Computed values

With LDA, we obtain for SrMnPbBi (space group I4/mmm) (remark: not the ground state) a volume of 26.9 Å³ per atom.
With PET-OMat-S (machine-learned potential), we obtain for TiSiC2 (space group R3m) a volume of 11.9 Å³ per atom.
Calculations on wurtzite BP (space group P63mc) with LDA yield a volume of 11.3 Å³ per atom. In experiments on BP (F-43m), the volume is 11.68 Å³/atom (diffraction).
With PET-OMAD-S (machine-learned potential), we obtain for Co4NiSi10 (space group R-3m) (+1.6% (10-10) biaxial strain) a volume of 12.8 Å³ per atom.
With PET-OMAD-S (machine-learned potential), we obtain for SnSi3 (space group R3m) (-0.75% (0001) biaxial strain) a volume of 23.0 Å³ per atom.
With PET-OMAD-S (machine-learned potential), we obtain for GeSi2N4 (space group Cc) (+1% (010) biaxial strain) a volume of 10.3 Å³ per atom.
Calculations on SnSSe (space group C2/m) with SevenNet-l3i5+D3(BJ) (machine-learned potential) yield a volume of 24.4 Å³ per atom.
With r2SCAN, we obtain for MgZn3Se2Te2 (space group Pm) a volume of 26.6 Å³ per atom.